| compound | space group | system | functional | remark | mean atomic volume [Å³ per atom] | experiment |
|---|---|---|---|---|---|---|
| NO2ScZr | No. 74 | - | DFT-PBEsol | - | 12.2 | - |
| reidite (zirconium silicate) | - | 4 GPa | DFT-HSE06 | - | 9.6 | ZrSiO4 (I41/a) at ambient pressure: volume 10.09 Å³/atom (diffraction) |
| AuCsO | No. 63 | - | MACE-MPA-0 (machine-learned potential) | doubtful: it relaxed to a cell whose proportions differ from the given one's by over 8% | 33.5 | AuCsO (I4/mmm): volume 26.54 Å³/atom (diffraction) |
| RhPt3 | Pm-3m | - | DFT-PBEsol | - | 14.6 | - |
| AlGaK4Li2P4 | No. 23 | +0.75% (001) biaxial strain | DFT-PBEsol | - | 22.8 | - |
| Ga4Nb3Ti | No. 25 | +1% (001) biaxial strain | DFT-r2SCAN | - | 16.6 | - |
| In2N5Sc2Y | No. 160 | under uniaxial strain of +0.5% in the [0001] direction | DFT-r2SCAN | - | 12.6 | - |
| AgAu | No. 141 | initial space group I41/amd | WC | - | 17.0 | - |
| NbNi3Ge2 | P63/mmc | - | DFT-r2SCAN | - | 12.8 | - |
| RuS3Sr | No. 62 | - | DFT-PBEsol | - | 19.1 | - |
| Pb4S6SeSn3 | No. 8 | under uniaxial strain of +1% in the [010] direction | DFT-PBEsol | - | 25.2 | - |
| AlAuTe2 | No. 122 | - | PET-OMat-S (machine-learned potential) | - | 30.9 | - |
| Ni3S4Zn | No. 215 | - | DFT (LDA) | - | 15.0 | - |
| CAl4Br6O | R3m | - | SevenNet-0+D3(BJ) (machine-learned potential) | - | 28.6 | - |
| C2MgN4Sn | No. 166 | - | DFT-r2SCAN | - | 13.3 | - |
| InTe4Ti2 | No. 10 | - | DFT-PBEsol | - | 29.1 | - |
| PtZn | No. 59 | - | DFT-r2SCAN | - | 14.5 | PtZn (P4/mmm): volume 14.40 Å³/atom (diffraction) |
| Cu4O3 | No. 141 | under uniaxial strain of +0.75% in the [100] direction | DFT-r2SCAN | - | 11.9 | unstrained Cu4O3 (I41/amd): volume 12.09 Å³/atom (diffraction) |
| dinickel silicide | No. 62 | - | PET-MAD-S 1.6 (machine-learned potential) | - | 10.6 | volume 10.92 Å³/atom (diffraction) |
| Al3PS2Se | No. 8 | - | rev-vdW-DF2 | - | 22.9 | - |
| Co3TiW | No. 9 | - | PET-OMat-S (machine-learned potential) | - | 12.7 | - |
| Ca2FeNi3P4 | No. 115 | - | PET-OMat-S (machine-learned potential) | not the ground state | 14.5 | - |
| WCr2PtC | P4/mmm | +0.5% biaxial strain in the (001) plane | SevenNet-l3i5 (machine-learned potential) | - | 12.7 | - |
| ScPt5In2 | I4/mmm | - | DFT-PBEsol | - | 16.4 | - |